Task: estimate the r2SCAN result for sodium hexafluoroplumbate [P-31m].
Answer: atomic volume 14.2 Å3/atom

Q: What does PBEsol give for La4Pt3 [I-43d]?
A: The direction-averaged CLTE (PBEsol, full QHA, T = 300 K) is 13.5 10⁻⁶/K and the PBEsol share of the thermal expansion from γ > 0 modes offset by γ < 0 modes at 300 K is 0.0 %.

Q: What does r²SCAN+rVV10 give for SiO2 [C2/m] (remark: without LO-TO splitting)?
A: The ω_max(Γ) is 1198 1/cm.
In experiments on SiO2 (rutile (stishovite), P42/mnm), the highest zone-centre phonon is 967 cm⁻¹ (Raman scattering).

Q: What does r²SCAN+rVV10 give for AsBaCa [I4/mmm]?
A: The ω_p,min over all directions is 0.27 eV, the maximum plasma frequency over all directions is 1.80 eV, the r.m.s. velocity on the Fermi surface is 3.46 10⁵ m/s, the ρλ product is 80.8 10⁻¹⁶ Ω m², the best-axis ρλ product is 54.6 10⁻¹⁶ Ω m² and the transport spin polarization (negative if minority spins dominate) is 0.0 %.

Task: estimate the r2SCAN result for LiO6SbSr3 [R-3c].
Answer: calculated density 5.23 g cm⁻³, energy relative to competing phases -52 meV atom⁻¹ and cohesive energy 5.03 eV atom⁻¹

Task: estimate the r²SCAN+rVV10 result for beta-platinum dioxide.
Answer: enthalpy of formation -0.67 eV atom⁻¹
When PtO2 (phase not stated) is measured, the formation enthalpy is -133.3 kJ/mol.

Task: estimate the HSE06 result for thallium tetrathiophosphate [I-43m].
Answer: calculated minimum direct energy gap 2.68 eV, calculated band gap with SOC 2.03 eV, calculated density 5.61 g cm⁻³ and energy relative to competing phases 53 meV atom⁻¹
Experiment gives Tl3PS4 (K3PS4 type, Pnma) a density of 6.04 g/cm³ (X-ray density, X-ray diffraction). Experiment gives Tl3PS4 (Pnma) a band gap of 2.0 eV (from S K emission and absorption edges, error 0.2 eV, X-ray emission and absorption) and a band gap of 2.2 eV (from P K emission and absorption edges, error 0.3 eV, X-ray emission and absorption).

Q: What does DD-r²SCANH with spin-orbit coupling give for Cl5RbSn2 [I4/mcm]?
A: The lowest direct band-to-band transition energy minus band gap in DD-r2SCANH is 0.09 eV.

Task: estimate the r2SCAN result for Cl2NaO2Os [Amm2].
Answer: minimum ħω_p over polarizations 0.16 eV, flat-surface solar absorptance 42 % and luminous transmittance in daylight (20 nm film) 87 %

Task: estimate the r²SCAN+rVV10 result for K2LiCuTe2 [P-4m2].
Answer: atomic volume 27.6 Å3/atom

Task: estimate the r²SCAN+rVV10 result for BeCl4Ra [I41/a] (gap: HSE06, wavelength: 589, thickness: 500).
Answer: calculated E_P at the smallest direct gap 2.61 eV

Q: What does Boltzmann equation in PET-MAD, on a structure that the potential relaxed and DFT didn't give for BiLuO4 [Cmmm] (temperature: 300)?
A: The ratio of coherences' conductivity κ_C to total lattice thermal conductivity at 300 K (Boltzmann equation, machine-learned force field) is 1 %, the proportion of heat-carrying phonon scattering due to 4-phonon interactions at 300 K (Peierls-Boltzmann equation, machine-learning force field) is 7 % and the thermal-conductivity-weighted median phonon mean free path at 300 K from the BTE with a machine-learning interatomic potential is 49.1 nm.

Q: What does r²SCAN with the coupling to phonons give for Bi3La4Te [Pm-3m]?
A: The r2SCAN Sommerfeld coefficient is 6.84 mJ/(mol K²).

Q: What does r2SCAN give for Cu3LiTe2 [R-3m]?
A: The calculated electronic band gap is 0.99 eV.

Task: estimate the r2SCAN result for PSiTc [Cmc21].
Answer: enthalpy of formation -0.45 eV atom⁻¹

Task: estimate the HSE06 result for stronadelphite (strontium fluorapatite).
Answer: calculated minimum direct energy gap 7.15 eV